Simulation summary

PBE+TS run on antimony(V) chloride (SbCl5) [#194], scheme: TS, parts: molecules finished: volume in PBE+TS = 33.49 Å³ per atom, lattice energy in PBE+TS = 49.5 kJ/mol; vs measured: volume 32.43 Å³/atom (diffraction)